DFT results

Crystal  Space group  Theory  Remark  Result  experiment
VNiSi  Pnma  r²SCAN  -  maximum local moment m_max 1.33 μB; net magnetization 0.00 T; spin polarization ratio at the Fermi energy (absolute value) 0.0 %; lowest energy among non-FM spin configurations, referenced to FM -40 meV per magnetic atom  -
KVO(BO3)  P-6  r²SCAN  -  maximum local moment m_max 0.83 μB; net magnetization 0.00 T; spin polarization ratio at the Fermi energy (absolute value) 0.0 %; lowest energy among non-FM spin configurations, referenced to FM -4 meV per magnetic atom  -
F12 K2 Mn3  C2/m  r²SCAN+U  the magnetic order is undecided  maximum local moment m_max 3.22 μB; net magnetization 0.45 T; lowest energy among non-FM spin configurations, referenced to FM 0.0 meV per magnetic atom  -
Ag1 F6 Rh1  P-1  r²SCAN  -  maximum local moment m_max 0.69 μB; net magnetization 0.22 T  -
UTa3  Fm-3m  r²SCAN  -  maximum local moment m_max 1.24 μB; net magnetization 0.00 T; spin polarization ratio at the Fermi energy (absolute value) 0.0 %; lowest energy among non-FM spin configurations, referenced to FM -21 meV per magnetic atom  -
MnO2  I4/m  r²SCANh  -  maximum local moment m_max 2.54 μB; net magnetization 0.00 T; lowest energy among non-FM spin configurations, referenced to FM -30 meV per magnetic atom  MnO2 (P42/mnm): ordered moment = 2.34 μB (for Mn)
Bi2 Cu1 O4  C2/c  r²SCAN  -  maximum local moment m_max 0.62 μB; net magnetization 0.00 T; lowest energy among non-FM spin configurations, referenced to FM -10 meV per magnetic atom  Bi2 Cu1 O4 (P4/ncc): ordered moment = 0.63 μB (for Cu, very low temperature)
AcFeMoO6  P4/nmm  r²SCAN+U  -  maximum local moment m_max 3.97 μB; net magnetization 0.00 T; lowest energy among non-FM spin configurations, referenced to FM -7 meV per magnetic atom  -